First-principles data

CaPd3Au2 [P6/mmm], Pt substituting for Pd, 5.56% Pt / hybrid DFT (HSE06) / average DOS within approximately ±0.4 eV of the Fermi level: 0.351 states/eV per atom
TiPd6In [P4/mmm, no. 123], neutral In antisite on the Ti site, periodic cell with 32 atoms / DFT (r2SCAN) / average DOS within approximately ±0.4 eV of the Fermi level: 0.548 states/eV per atom
HfNbTi2O8 [Pmm2, no. 25], N substitutional on O (site 8 of 8), 1 in every 16 substituted / HISS / average DOS within approximately ±0.4 eV of the Fermi level: 0.091 states/eV per atom
hafnium ditelluride (HfTe2) [P63mc, no. 186] / HSE06+D3(BJ) (remark: doubtful) / average DOS within approximately ±0.4 eV of the Fermi level: 0.129 states/eV per atom
Ta3NbTi2C6 [P3m1, no. 156], neutral Ta vacancy (site 1 of 3), periodic cell with 48 atoms / HSEsol / average DOS within approximately ±0.4 eV of the Fermi level: 0.220 states/eV per atom
Nb3Co8Al [Pmmm, no. 47] / DFT-PBEsol (remark: doubtful: the average over energy may be far from the value at the Fermi level itself, and can even change the other way) / average DOS within approximately ±0.4 eV of the Fermi level: 0.790 states/eV per atom
FeAl [Pm-3m] / r2SCAN-L / average DOS within approximately ±0.4 eV of the Fermi level: 1.109 states/eV per atom / spin polarisation near the Fermi level: -71.20 % / largest on-site spin moment: 0.752 μB [expt.: ordered moment 0 μB (for Fe)]
MoIr3 [P63/mmc] / hybrid DFT (HSE06) / average DOS within approximately ±0.4 eV of the Fermi level: 0.474 states/eV per atom
AuCu3Sn2Bi2 [P3m1], neutral Bi vacancy (next to 3 Au and 3 Cu), 32-atom cell / DFT (r2SCAN) / average DOS within approximately ±0.4 eV of the Fermi level: 0.395 states/eV per atom
Pd6InSb [P4/mmm, no. 123], neutral Pd vacancy (site 2 of 2), periodic cell with 32 atoms / rev-vdW-DF2 / average DOS within approximately ±0.4 eV of the Fermi level: 0.450 states/eV per atom
HfFe5B2 [Immm, no. 71], Mn substitutional on Fe (9-fold site), 1 in every 15 substituted / DFT (r2SCAN) / average DOS within approximately ±0.4 eV of the Fermi level: 0.394 states/eV per atom / spin polarisation near the Fermi level: 2.36 % / cell spin magnetic moment: 32.17 μB / largest on-site spin moment: 2.429 μB
MoPt2 [Cmcm, no. 63], W substitutional on Mo, 1 in every 12 substituted / r2SCAN+SOC / average DOS within approximately ±0.4 eV of the Fermi level: 0.554 states/eV per atom
Ca2Pt2SiGe [P21, no. 4] / BEEF-vdW / average DOS within approximately ±0.4 eV of the Fermi level: 0.318 states/eV per atom / enthalpy of mixing ΔH_mix from the P213 end members CaPtSi and CaPtGe: -3.106 meV/atom
Ta [Im-3m] / MS-PBEl / average DOS within approximately ±0.4 eV of the Fermi level: 1.341 states/eV per atom
nickel monoboride (NiB) [Cmcm, no. 63], Br substitutional on B, 1 in every 12 substituted / r2SCAN+rVV10 / average DOS within approximately ±0.4 eV of the Fermi level: 0.383 states/eV per atom
Pt2Si3 [P63/mmc, no. 194] / vdW-DF-cx / average DOS within approximately ±0.4 eV of the Fermi level: 0.285 states/eV per atom